Calculated properties

BaSrPb2O6 (P4/mmm) was studied in SCAN (remark: doubtful), where its DOS near EF (about ±0.2 eV) equals 0.086 states/eV per atom.
rhombohedral CsKPtCl₃Br₃ (R3m, #160) was studied in r²SCAN (remark: doubtful), where its directional harmonic mean hole mass ⟨1/mh*⟩⁻¹ equals 1.416 m_0.
A nanosheet of MnP₂GeS₆ was studied in GGA-PBEsol, where its magnetization M equals 0.50 μB per atom.
tetragonal SrSnZr₂O₆ (P4/mmm, #123) was studied in PW91 (remark: doubtful: it includes the strain energy of another functional's geometry), where its formation enthalpy equals -2.89 eV per atom.
Within GGA-PBEsol, monoclinic ScCu₂InO₄ (C2/m, #12) (under biaxial strain of -3% in the (010) plane) is found to have a mean atomic volume of 12.8 Å³ per atom.
monoclinic YScIn₂N₄ (Cm, #8) (+4.5% [001]/[010] shear strain) was studied in GGA-PBEsol, where its me* equals 0.16 m_0.
Within r²SCAN+D4, hexagonal AuHg₃ (P6₃/mmc, #194) (remark: doubtful: it includes the strain energy of another functional's geometry) is found to have a formation enthalpy of 0.10 eV per atom.
Within rigid-ion Morse (force field), orthorhombic Zr₃GeO₈ (Cmmm, #65) (at the lattice parameters of Sn₃GeO₈) is found to have a G_VRH of 127.2 GPa, a modulus of elasticity (Hill average) of 340.0 GPa, a Poisson's ratio from the Hill-averaged bulk and shear moduli of 0.337, a polycrystalline P-wave velocity of 9.420 km/s, a transverse elastic wave velocity in the polycrystal of 4.676 km/s and a θD from the mean sound velocity of 696.6 K.
orthorhombic ZnPbZr₂S₆ (Pmm2, #25) was studied in PET-MAD-S 1.6 (machine-learned potential) (remark: without LO-TO splitting), where its highest Γ-point phonon frequency equals 419 cm-1.
Within SevenNet-0 (machine-learned potential), rock-salt NbC is found to have a bulk modulus B of 295 GPa. Experiment gives it a bulk modulus of 307 GPa (initial value from lattice parameter compression, shock-based marker pressure scale, high-pressure X-ray diffraction).
alpha-PbO (P4/nmm) was studied in LDA (VWN), where its directional harmonic mean hole mass ⟨1/mh*⟩⁻¹ equals 2.612 m_0.
rock-salt SrSe (Fm3̄m, #225) (-1.2% [001] uniaxial strain) was studied in revPBE, where its directional harmonic mean hole mass ⟨1/mh*⟩⁻¹ equals 0.429 m_0.
Within GGA-PBEsol, monoclinic Co₂AgCu₃ (Pm, #6) is found to have a calculated density of 9.624 g/cm³, a mean NN distance of 2.499 Å, a lattice constant a of 4.383 Å, a b-axis length of 2.579 Å, a c of 6.356 Å and a β (conventional cell) of 91.22 deg.
Within GGA-PBEsol, Li2PdH4 (I4/mmm) (remark: without LO-TO splitting) is found to have a highest Γ-point phonon frequency of 1902 cm-1.
Within MACE-MPA-0+D3(BJ) (machine-learned potential), In4GaAl2P7 (R3m) is found to have a formation enthalpy of -0.29 eV per atom.
trigonal BaCd₂CSe (P3m1, #156) was studied in LDA, where its mean atomic volume equals 22.3 Å³ per atom.
Within PBE+D3, orthorhombic BeS₂ (Cccm, #66) (under biaxial strain of +1.5% in the (001) plane) is found to have a me* of 0.29 m_0.
Within PBE+D3(BJ), orthorhombic MgZn₂O₃ (Cmc2₁, #36) (+3% biaxial strain in (001), no Poisson relaxation) is found to have a me* of 0.22 m_0.
Within rev-vdW-DF2, orthorhombic CrGaS₂Br₂ (Pmm2, #25) is found to have a formation enthalpy of -0.85 eV per atom.
B2 NiAl was studied in LDA, where its mean atomic volume equals 11.4 Å³ per atom. When it is measured, the volume is 11.96 Å³/atom (diffraction).
Within GGA-PBE, cubic Li₂O (Pn3̄m, #224) is found to have a calculated density of 1.366 g/cm³, a mean NN distance of 1.807 Å, a lattice constant a of 4.173 Å and a ⟨dNN⟩ (Li site, 2-fold coordination) of 1.807 Å. Experimentally, Li2O (Fm-3m) has a density of 2 g/cm³ (293 K).
Mn2AuPd (Pmmm) was studied in optB86b-vdW, where its DOS near EF (about ±0.4 eV) equals 0.519 states/eV per atom and its largest local magnetic moment (spin contribution) equals 3.673 μ_B.
trigonal GaB₃N₂Sb₂ (P3m1, #156) was studied in r²SCAN+rVV10 (remark: doubtful: it includes the strain energy of another functional's geometry), where its formation enthalpy equals 0.32 eV per atom.
Within MACE-MPA-0+D3(BJ) (machine-learned potential), cubic BaTiO3 (Pm-3m) is found to have an energy relative to the P4mm phase of 4.51 meV per atom.
monoclinic Mg₃Mn₃CrO₈ (C2/m, #12) was studied in PBE+U, where its calculated gap between occupied and unoccupied bands at the sampled k-points (may overestimate the band gap, reported as 0 below 0.1 eV) equals 0.00 eV.
Within LDA, GaP (F-43m) (on the lattice of InP) is found to have a calculated bandgap energy of 0.00 eV. Experiment gives unstrained GaP (zincblende, F-43m) a band gap of 2.3 eV (300 K).
Within PBE+D3(BJ), trigonal TiTaTe₄ (P3̄m1, #164) is found to have a DOS near EF (about ±0.2 eV) of 0.593 states/eV per atom.
tetragonal InAgF₂Cl₂ (P4mm, #99) (under 3 GPa pressure) was studied in GGA-PBE, where its DOS near EF (about ±0.2 eV) equals 0.205 states/eV per atom.
pyrite FeS₂ was studied in HSE, where its calculated minimum vertical band gap equals 1.904 eV.
Within rSCAN, Al (I-43d) (remark: doubtful) is found to have a DOS near EF (about ±0.2 eV) of 0.372 states/eV per atom.
rhombohedral ordered Sn₀.₂Ge₀.₁Si₀.₇ (R3m, #160) (under biaxial strain of +3% in the (0001) plane) was studied in rev-vdW-DF2, where its DOS near EF (about ±0.2 eV) equals 0.035 states/eV per atom, its strain-induced change in total energy equals 19.77 meV per atom and its mean in-plane normal stress in the tension-positive convention equals 4.238 GPa.
orthorhombic CsLiO (Cmcm, #63) was studied in GGA-PBEsol, where its me* equals 0.44 m_0.